First-principles data

[DFT (r2SCAN)] V3Mo2Pd (P4/mmm, tetragonal): c-axis resistivity–mean free path product = 11.81 10⁻¹⁶ Ω m²
[hybrid DFT (HSE06)] wurtzite indium phosphide, under uniaxial strain of +1.5% in the [1-100] direction, other dimensions fixed: calculated E_g (direct) = 1.360 eV, E_strain = 1.958 meV/atom, tension-positive uniaxial stress = 1.770 GPa [experiment: InP (P63mc): band gap = 1.42 eV (nanostructure, 300 K, photoluminescence)]
[DFT (r2SCAN)] LaRu2GeSi (I4mm), on the lattice of LaCo2GeSi: room-temperature resistivity = 19.1 μΩ·cm
[CHGNet 0.3.0 (machine-learned potential)] VFe3 (Pm-3m, cubic), +0.5% strain applied along the [111] axis: atomic volume = 11.1 Å³ per atom
[hybrid DFT (HSE06)] tantalum pentoxide (Cmmm, orthorhombic), under biaxial strain of +1.2% in the (100) plane: lattice parameter a = 3.804 Å, lattice parameter b = 13.18 Å, c lattice constant = 3.896 Å, mass density = 7.516 g/cc, average nearest-neighbor distance = 1.939 Å, minimum first-shell coordination distance d_min of O = 1.905 Å [experiment: unstrained Ta2O5 (phase not stated): density = 8.02 g/cm³]
[hybrid DFT (HSE06)] MgCdZn2TeSe3 (Cm, monoclinic), strained +2.25% in shear between [010] and [001]: calculated E_g (direct) = 2.153 eV
[HSEsol] ordered W0.75Mo0.25 (Pm-3n, cubic): density of states within about 0.2 eV of the Fermi energy = 0.192 states/eV per atom
[rVV10] ordered Cd0.5Hg0.5O (Pmmn, orthorhombic): density of states within about 0.4 eV of the Fermi energy = 0.343 states/eV per atom, maximum phonon frequency at Γ (simulation cell) = 346.7 cm-1
[r2SCAN+SOC] Ga2AlBAs4 (R3m): heat of formation = -0.26 eV per atom
[SOGGA] Cs3AgTe (P63/m, hexagonal) (remark: doubtful): density of states within about 0.2 eV of the Fermi energy = 0.352 states/eV per atom
[DFT (PBEsol)] magnesium orthovanadate (Cmce, orthorhombic), +1.2% strain applied along the [001] axis: total (electronic + ionic) dielectric constant = 9.5 [experiment: unstrained Mg3V2O8 (Cmce): static permittivity = 9.4 (ceramic, microwave frequency)]
[DFT (PBEsol)] ordered Hg0.5Zn0.5S (I-42d, tetragonal), at a pressure of 4.5 GPa (remark: without LO-TO splitting): highest-frequency Γ mode without LO–TO splitting = 352 cm-1